Simulation summary

Calculations on Cd3MgSe3Te (space group P3m1) with HSE yield a theoretical band-gap energy of 1.64 eV.

In the lab, LiNbO3 (R3c) shows a C44 of 60 GPa (single crystal, constant field), a Poisson's ratio of 0.25, a longitudinal speed of sound of 6570 m/s, a transverse speed of sound of 3.777 km/s (trigonal, single crystal, 293 K, Hill average of single-crystal constants, adiabatic, resonance) and a Debye temperature of 503 K. With GGA-PBE, we obtain for ferroelectric lithium niobate (space group R3c) an elastic stiffness coefficient c44 of 47.72 GPa, a VRH Poisson's ratio of 0.270, a longitudinal wave speed c_L in a polycrystal of 6.317 km s⁻¹, a transverse elastic wave velocity in the polycrystal of 3.546 km s⁻¹ and a θ_D^el of 530.3 K.

Calculations on TaSiC2 (space group P3m1) (+2.25% axial strain along [0001] at fixed cross-section) with GGA-PBE yield a mean nearest-neighbor separation of 1.986 Å, a minimum distance from Si to its nearest neighbors of 1.932 Å and a longest Si–X distance (X = first-shell neighbor) of 2.015 Å.

Calculations on In2Ga3P5 (space group R3m) with GGA-PBE yield a harmonic mean of the directional hole effective masses of 0.164 m_e.

Calculations on Co2PtPd (space group Pmmm) (-0.75% isotropic strain within the (001) plane) with EAM (force field) yield a direction-averaged in-plane stress σ_ip (positive for tension) of -2.291 GPa.

With PBE+U, we obtain for Rb4K2Mn2O5 (space group P42/mnm) a lattice parameter along the a axis of 6.980 Å and a lattice constant c of 12.67 Å.

Calculations on CuIn (space group P4/mmm) with GGA-PBE yield an E_form of 0.14 eV atom⁻¹.

Experiment gives unstrained GaP (F-43m) a volume of 20.24 Å³/atom (diffraction). With PBEsol+D3(BJ), we obtain for zinc-blende GaP (space group F-43m) (-1% biaxial strain in the (001) plane) a V/N of 19.9 Å³ per atom.

Calculations on MgCdAl4O8 (space group F-43m) with GGA-PBEsol yield a low-frequency dielectric constant of 8.8.

With PBE+U, we obtain for VNbO4 (space group P-421m) (spins ferromagnetic) a magnetic moment per atom of 0.33 μB/atom.

Calculations on Ge5C3 (space group P3m1) with GFN1-xTB (tight binding) (remark: doubtful: this method may have relaxed the cell to another structure than the given one) yield a density of states N(E) averaged over approximately E_F ± 0.2 eV of 0.562 states/eV per atom.

Calculations on TiCoAl2 (space group Fm-3m) (fixed FeCoAl2 cell) with GGA-PBE yield a mean nearest-neighbor separation of 2.476 Å and a mean bond length between the Ti site and its 8 nearest neighbours of 2.476 Å.

With LAK, we obtain for a sheet of WMoSe4 (remark: doubtful: it includes the strain energy of another functional's geometry) an E_form of -0.54 eV atom⁻¹.

Calculations on hafnium nitride (space group Fm-3m) (fixed TiN cell) with PBE+SOC yield a density of states N(E) averaged over approximately E_F ± 0.2 eV of 0.251 states/eV per atom and an average Fermi velocity of 12.31 10⁵ m/s.

With r²SCAN, we obtain for ScAl3C3 (space group P-6m2) (remark: without LO-TO splitting) a highest optical phonon frequency at Γ of 727 1/cm.

With GGA-PBE, we obtain for Li4MnCo3O8 (space group R-3m) (-3% biaxial strain in the (0001) plane) (remark: doubtful: the average over energy may be far from the value at the Fermi level itself, and can even change the other way) a DOS spin polarization near E_F of -74.34 %.

Calculations on Ge4SSe2Te (space group Pm) (uniaxial strain ∥ [001]: +4.5%) with rev-vdW-DF2 yield a ΔE vs. the undeformed cell of 4.747 meV/atom and a uniaxial stress σ (positive in tension) of 1.312 GPa.

Calculations on zinc silicon nitride (space group R-3m) (fixed ZnGeN2 cell) with GW (G0W0 from PBE) yield a theoretical band-gap energy of 2.55 eV.

Calculations on Li2AgAlN2 (space group Pmn21) (at 3 GPa) with GGA-PBE yield a harmonic mean of the directional hole effective masses of 1.670 m_e.

With r²SCAN, we obtain for NiGa2SnO6 (space group P-6m2) (remark: doubtful: it includes the strain energy of another functional's geometry) an E_form of -1.45 eV atom⁻¹.

With Stillinger-Weber (force field), we obtain for CdZn2Te3 (space group I-4m2) (+3% shear strain between [001] and [110]) a lowest zone-centre optic mode frequency (negative when imaginary) of 60.78 1/cm.

Calculations on CuBiTeSe (space group Pmc21) (+3% isotropic strain within the (100) plane) with GGA-PBE yield a ΔE vs. the undeformed cell of 6.436 meV/atom and a direction-averaged in-plane stress σ_ip (positive for tension) of 1.208 GPa.

As measured, unstrained WO3 (P21/c) has an electron mass of 0.9 m_e (298 K, approximate value). With r²SCAN, we obtain for tungsten trioxide (space group Cmcm) (uniaxial strain ∥ [100]: -1%) an electron effective mass of 0.37 m_e.

Calculations on monoclinic magnesium tungstate (-1% isotropic strain within the (010) plane) with mBJ (remark: doubtful) yield a harmonic mean of the directional hole effective masses of 2.056 m_e.